Calculated properties

Formula, Symmetry, Case, Theory, Remark, V/N [Å^3/atom], experiment
Sr3CaHg2Ge2, P-4m2, -, MS-B86bl, -, 29.5, -
CdHg6S7, R3m, -, PBEsol, -, 25.3, -
Sn3S5Se, P31m, (0001) in-plane biaxial strain of +0.75%, rVV10, -, 24.4, -
Al2SnSe, I-42d, -, r²SCAN+D3(BJ)-ATM, -, 26.6, -
pyrite-type ZnO2, -, (110) in-plane biaxial strain of +0.5%, PBEsol, -, 9.7, -
Lu3As2S, P-3m1, -, HSE06, -, 22.0, -
TiTa2Al4, I4/mmm, -, PBEsol, -, 16.8, -
TiZn3, P63/mmc, -, PBEsol, -, 14.2, TiZn3 (Pm-3m): volume 15.20 Å³/atom (diffraction)
CaMg2Al6C6, P-31m, -, PBEsol, -, 12.0, -
LiMg2NTe, P4/mmm, -, optB88-vdW, -, 16.4, -
Ti4NbCo, P4/mmm, -, MACE-MPA-0 (machine-learned potential), doubtful: it relaxed to a cell whose proportions differ from the given one's by over 8%, 15.9, -
Li2BaS2, I4/mmm, -, PBEsol, -, 19.6, -
SnGeP2, I-42d, -, LDA, -, 21.2, -
TiTaN2, Pmmn, -, PET-OMat-S (machine-learned potential), -, 10.2, -
YAu5, P6/mmm, -, PBEsol, -, 19.8, -
Cd2Hg2ZnSe5, Cm, -0.75% biaxial strain in the (001) plane, HSE06, -, 27.7, -